Simulation summary

Within HSE06@PBE, Si5Ge3Sn2 (Cm) (-0.75% uniaxial strain along [001]) is found to have a calculated minimum direct energy gap of 0.888 eV.

Within HSE06+D3(BJ), C6FI2N3O6 (C2) is found to have a calculated minimum direct energy gap of 2.870 eV.

KMgBiCl6 (P312) (at 3 GPa) was studied in PBEsol+D3(BJ), where its calculated minimum direct energy gap equals 3.878 eV.

SiSSe (Pmm2) was studied in HSE06+D3(BJ), where its calculated minimum direct energy gap equals 1.717 eV.

Within HSE06 hybrid DFT, WGeO4 (P-421m) is found to have a calculated minimum direct energy gap of 1.248 eV.

Within GW (G0W0 from PBE), K3AlF6 (R-3) is found to have a calculated minimum direct energy gap of 10.46 eV.

C8H12S4 (P-1) was studied in PBEsol+D3(BJ), where its calculated minimum direct energy gap equals 1.209 eV.

BaCd2P2 (P-3m1) (+3% (11-20) biaxial strain) was studied in HSE06@PBE, where its calculated minimum direct energy gap equals 1.077 eV. Measurements on unstrained BaCd2P2 (P-3m1) find a band gap of 1.46 eV (powder, photoluminescence).